| Formula | Symmetry | Theory | Result | experimental value |
|---|---|---|---|---|
| CmBS$_3$ | Pna2$_1$ | r²SCAN | electron effective mass m$_e$* along the a direction 2.2 mₑ; electron effective mass along the b axis 4.7 mₑ; electron m* (∥ c) 4.8 mₑ | - |
| CaIrO$_3$ (calcium iridate) | R$\bar{3}$ | r²SCAN | B$_0$ 152 GPa | CaIrO3 (Cmcm): bulk modulus 180.2 GPa (powder, in situ x-ray diffraction under pressure) |
| Ga$_5$V$_2$ | P4/mbm | r²SCAN | relative change in magnetic moment per unit volumetric strain, (dM/M)/(dV/V) 1.82; bulk modulus under hydrostatic loading 106 GPa | - |
| PbK$_2$I$_4$ | Cmmm | r2SCAN shifted to the HSE06 gap + SOC | refractive index for 589 nm light polarised parallel to the a-axis 2.08; refractive index n$_b$ at 589 nm 2.12; refractive index along the c axis at 589 nm 2.19 | - |